Ti2W2CN [I-4m2] | DFT (PBEsol) | lowest zone-center optical phonon frequency (negative if imaginary): 118.7 cm^-1
L12 FePt3 [Pm-3m], +1.5% uniaxial strain along [110] | DFT (PBEsol) (remark: not the ground state) | atomic volume: 14.4 Å³/atom [measured: unstrained FePt3 (Pm-3m): volume 14.42 Å³/atom (diffraction)]
B2PSb [P-4m2] | DFT (r2SCAN) | E_f: 0.06 eV atom⁻¹
Cu2GaIn3 [P-4m2] | r2SCAN+rVV10 | atomic volume: 19.3 Å³/atom
V3Cu2 [I4/mmm], at 9 GPa | HISS | atomic volume: 11.9 Å³/atom
Ca3La2 [R-3m], at 4 GPa | PET-OMat-S (machine-learned potential) | lowest zone-center optical phonon frequency (negative if imaginary): 35.42 cm^-1
Mn2RuC6P6 [P-31m] | hybrid DFT (HSE06) (remark: not the ground state) | total magnetic moment per atom: 0.67 μ_B/atom
BaInZn2Ge [Imm2] | DFT (r2SCAN) | E_f: -0.40 eV atom⁻¹
V2WMo2 [R-3m] | DFT (r2SCAN) | phonon-limited in-plane resistivity ρ_ab at room temperature: 6.828 μΩ·cm | c-axis electron-phonon resistivity at room temperature: 8.362 μΩ·cm | electron-phonon coupling parameter: 0.274 | electronic mean free path ℓ at room temperature: 13.17 nm
NbO2 (niobium dioxide) [Pa-3] | MS-PBEl | atomic volume: 10.9 Å³/atom [measured: NbO2 (I41/a): volume 11.59 Å³/atom (diffraction)]
Na3MnH6 [R-3], biaxially strained by -2.4% in the (11-20) plane | CHGNet 0.3.0 (machine-learned potential) | energy relative to the unstrained structure: 0.866 meV atom⁻¹ | mean in-plane stress σ_∥ (positive = tensile): -1.175 GPa
AgPN2 [I-42d] | GAM | calculated lowest direct band-gap energy E_dir: 2.788 eV
YCu4Zn2 [I4/mmm] | DFT (LDA) (remark: doubtful: it includes the strain energy of another functional's geometry) | E_f: -0.23 eV atom⁻¹
β-cristobalite silica [I-42d] | DFT (LDA) | atomic volume: 14.7 Å³/atom [measured: SiO2 (P3121): volume 12.58 Å³/atom (diffraction)]
Cu2Te (copper(I) telluride) [C2/m] | rVV10 (remark: without LO-TO splitting) | highest Γ-point phonon frequency: 209 cm^-1
TiNb2Al9 [P-3m1] | DFT (LDA) | D(E) averaged from about 0.4 eV below to about 0.4 eV above E_F: 0.545 states/eV per atom | ΔE_mix vs. Pm-3m TiAl3 and Pm-3m NbAl3: -1.851 meV atom⁻¹
Ga2SiSe [I-42d] | DFT (r2SCAN) | length of lattice vector a: 5.679 Å | lattice parameter c: 11.48 Å | calculated density: 4.421 g/cm³ | average nearest-neighbour interatomic distance: 2.428 Å | shortest Si–X distance (X in the first shell): 2.384 Å | longest Si bond length in the first coordination shell: 2.384 Å
Rb2AsBr5 [I4mm] | DFT (r2SCAN) | calculated lowest direct band-gap energy E_dir: 3.071 eV
RbLiMg3O4 [Cm] | DFT (PBEsol) | Debye temperature (elastic): 526.6 K
Sr4ZnIn [P4/mmm], +2.4% axial strain along [001] at fixed cross-section | SevenNet-0 (machine-learned potential) | energy relative to the unstrained structure: 1.628 meV atom⁻¹ | uniaxial stress (+ tensile, − compressive): 0.605 GPa
Li2IrGa [F-43m] | DFT (r2SCAN) | D(E) averaged from about 0.2 eV below to about 0.2 eV above E_F: 0.274 states/eV per atom | ⟨v_F⟩: 8.724 10⁵ m/s | free-carrier plasma energy averaged over all directions: 6.677 eV | (ρλ)_avg over directions: 10.24 10⁻¹⁶ Ω m²
Zr2TiSiO8 [Imm2] | MACE-MPA-0 (machine-learned potential) | atomic volume: 11.3 Å³/atom
RbAgBr2 [R-3m] | hybrid DFT (HSE06) | calculated lowest direct band-gap energy E_dir: 3.668 eV
CaTlSbBr2Cl4 [C2] | DFT (r2SCAN) | E_f: -1.55 eV atom⁻¹
MgAl2Se4 [R-3m] | HSE06+D3(BJ) | calculated energy gap: 2.15 eV
AgScGa [P63/mmc] | hybrid DFT (HSE06) | D(E) averaged from about 0.2 eV below to about 0.2 eV above E_F: 0.483 states/eV per atom
La2Rh3Ge [R-3m] | PET-OMat-S (machine-learned potential) | lowest zone-center optical phonon frequency (negative if imaginary): 75.56 cm^-1
Hf3MoCN3 [Amm2] | vdW-DF3-opt1 | D(E) averaged from about 0.2 eV below to about 0.2 eV above E_F: 0.326 states/eV per atom
In5As4P [Imm2] | GFN1-xTB (tight binding) | atomic volume: 27.8 Å³/atom
hexagonal Ti3Sn | optB88-vdW | atomic volume: 17.8 Å³/atom
Bi3SbS3Te3 [Pm], -2.4% [010] uniaxial strain | SevenNet-0+D3(BJ) (machine-learned potential) (remark: without LO-TO splitting) | highest Γ-point phonon frequency: 215 cm^-1
ScPdP [F-43m] | DFT (PBEsol) | E_f: -1.08 eV atom⁻¹